Calculated properties

* CoPt (space group P63/mmc, #194), FM: WC magnetic moment 1.09 μB/atom [measured: CoPt (tetragonal, P4/mmm): saturation moment per atom = 1.18 μB (low temperature)]
* TiSiO4 (space group C2), +1% biaxial strain in the (001) plane: MS2 (remark: doubtful) electron effective mass m* 7.02 m_0
* nitratine (NaNO3) (space group R-3c, #167), -3% (0001) biaxial strain, out-of-plane dimension fixed: PET-MAD-S 1.6 (machine-learned potential) (remark: without LO-TO splitting) highest-frequency Γ mode without LO–TO splitting 1386 cm-1 [measured: NaNO3 (R-3c): highest zone-centre phonon = 1384 cm⁻¹ (powder, film, micro-Raman)]
* Ti8N5 (space group P-4m2, #115), under biaxial strain of +1.5% in the (100) plane: r2SCAN density of states within about 0.4 eV of the Fermi energy 0.543 states/eV per atom, strain energy 4.823 meV atom⁻¹, half-trace of the in-plane stress tensor (compression negative) 4.829 GPa
* AsNbSe2Te2 (space group P-6m2): PW91 (remark: doubtful: it includes the strain energy of another functional's geometry) ΔHf -0.31 eV atom⁻¹
* K6Si2O7 (space group P21/c, #14), +2.4% [010] uniaxial strain: r2SCAN calculated band-gap energy 4.24 eV
* BN (space group F-43m), at 1.5 GPa: PET-OMat-S (machine-learned potential) average volume per atom 5.9 Å^3/atom [measured: BN (F-43m) at ambient pressure: volume = 5.91 Å³/atom (diffraction)]
* W3AgS3 (space group P63/m, #176): LDA ΔHf -0.33 eV atom⁻¹
* PtCuNi (space group F-43m, #216): MACE-MPA-0 (machine-learned potential) average volume per atom 15.0 Å^3/atom
* Nb3V3As2 (space group R32): SevenNet-l3i5 (machine-learned potential) stiffness matrix element C44 94.67 GPa, Poisson's ratio (Hill) 0.330, longitudinal wave speed cL in a polycrystal 6.399 km/s, vt (polycrystal) 3.225 km/s, Debye temperature (elastic) 432.5 K
* YAl3N4 (space group C2/m, #12): PBE average nearest-neighbor distance at the 6-coordinate Al site 2.151 Å
* GeSiO4 (space group P21, #4): rigid-ion Morse (force field) average volume per atom 17.6 Å^3/atom
* K5AgTe3 (space group P-62m, #189), P = 2 GPa: WC calculated Eg (direct) 1.019 eV
* NbIr3 (space group Pm-3m): PET-OMat-S (machine-learned potential) (remark: without LO-TO splitting) highest-frequency Γ mode without LO–TO splitting 160 cm-1
* NaAuF4 (space group I4/mcm, #140): HSE06@PBE calculated band-gap energy 4.11 eV
* TiNbMoN3 (space group P3m1, #156): revTPSS average volume per atom 10.1 Å^3/atom
* GeSi2O6 (space group C222): HSE06@PBE calculated band-gap energy 6.66 eV
* CoCu (space group P-6m2, #187): PBE density of states within about 0.2 eV of the Fermi energy 0.976 states/eV per atom, ⟨vF⟩ 3.214 10⁵ m/s, spin polarization near the Fermi level -65.12 %, maximum spin magnetic moment on a single atom 1.654 Bohr magnetons
* ε-FeSi (space group P213), +1.6% uniaxial strain along [111]: PBEsol strain energy 3.259 meV atom⁻¹, axial stress under uniaxial loading (tensile positive) 6.145 GPa
* CaCu3Zn2 (space group Cmmm, #65), under biaxial strain of -1% in the (010) plane: PBE density of states within about 0.2 eV of the Fermi energy 0.443 states/eV per atom, strain energy 1.919 meV atom⁻¹
* In3Cu5O4 (space group C2/m, #12): PBE ΔHf -0.41 eV atom⁻¹
* HfTi3O8 (space group Cm, #8): GFN1-xTB (tight binding) average volume per atom 11.2 Å^3/atom
* TaAl (space group Pm-3m): WC average volume per atom 16.4 Å^3/atom
* Ba2SrSn3O9 (space group P4/mmm), +1.5% biaxial strain in the (001) plane: HSE06@PBE calculated Eg (direct) 3.060 eV